First-principles data

1. Cs2AuF5 in C2/m: DFT (r2SCAN) volume 22.1 Å³ per atom
2. MnFeAsO6 in P42nm: r2SCAN+U volume 9.6 Å³ per atom
3. Cs2CoPd2Se4 in Fmmm: r2SCAN+rVV10 volume 27.9 Å³ per atom
4. MgZnMn2O4 in Pm: r2SCAN+U volume 12.6 Å³ per atom
5. NaBa2BiH2 in Pnma: DFT (r2SCAN) volume 30.3 Å³ per atom
6. rhombohedral bismuth telluride in R-3m: vdW-DF-cx volume 34.2 Å³ per atom; vs measured: volume = 33.95 Å³/atom (diffraction)
7. Na3LaSb2 in Amm2: r2SCAN+rVV10 volume 29.4 Å³ per atom
8. SiH3I in P21/c: r2SCAN+rVV10 volume 19.0 Å³ per atom; vs measured: volume = 19.59 Å³/atom (diffraction)
9. Li4PbO4 in Cmcm: DFT (PBEsol) volume 10.9 Å³ per atom; vs measured: volume = 10.99 Å³/atom (diffraction)
10. KLaNbMoO6 in P21: DFT (r2SCAN) volume 12.9 Å³ per atom
11. Tl2GeSe3 in P-1: HSEsol volume 28.9 Å³ per atom
12. RbZnBi in P63/mmc: DFT (r2SCAN) volume 36.2 Å³ per atom
13. Pb2LuSbO6 in Fm-3m: DFT (r2SCAN) volume 14.1 Å³ per atom
14. CsLuSiS4 in P21/c: HSEsol volume 25.7 Å³ per atom
15. BaPt in Fm-3m, no spin: r2SCAN+rVV10 volume 31.8 Å³ per atom; vs measured: BaPt (P63/mmc): volume = 30.01 Å³/atom (293 K, diffraction)
16. KWOF2 in I212121: r2SCAN+rVV10 volume 14.1 Å³ per atom
17. CrAsS in P213: DFT (r2SCAN) volume 17.6 Å³ per atom
18. Ca3Lu2P4 in C2/m: r2SCAN+rVV10 volume 26.1 Å³ per atom
19. technetium tetrabromide (TcBr4) in P2/m: r2SCAN+rVV10 volume 27.7 Å³ per atom; vs measured: TcBr4 (Pbca): volume = 28.38 Å³/atom (157 K, diffraction)
20. rhodium oxyhydroxide (RhO(OH)) in Pca21: r2SCAN+D4 volume 8.2 Å³ per atom
21. Ba5Rh5Sn in P-6m2: DFT (r2SCAN) volume 29.1 Å³ per atom
22. bismuth(III) oxide (Bi2O3) in P-3m1: r2SCAN+rVV10 volume 15.1 Å³ per atom; vs measured: Bi2O3 (P-421c): volume = 16.88 Å³/atom (diffraction)
23. Cu3BSe3 in R3: DFT (r2SCAN) volume 18.9 Å³ per atom
24. Mn3Al in I4/mmm: DFT (r2SCAN) volume 13.4 Å³ per atom
25. iodine (I) in Pnma: r2SCAN+rVV10 volume 41.2 Å³ per atom; vs measured: I (Cmce): volume = 42.63 Å³/atom (diffraction)
26. Na2Sr(O2)2 in I-42d: DFT (r2SCAN) volume 14.7 Å³ per atom
27. Cs2MnTeO6 in Imm2: r2SCAN+U volume 18.7 Å³ per atom
28. Li4SrAs2 in R-3m: DFT (r2SCAN) volume 19.2 Å³ per atom
29. ThCo2Ni3 in P6/mmm: DFT (r2SCAN) volume 14.0 Å³ per atom
30. KPdOsCl7 in P42/mmc: DFT (r2SCAN) volume 25.1 Å³ per atom
31. AgAl3Te5 in P1: DFT (r2SCAN) volume 31.5 Å³ per atom
32. EuBi2 in Cmcm: DFT (r2SCAN) volume 32.0 Å³ per atom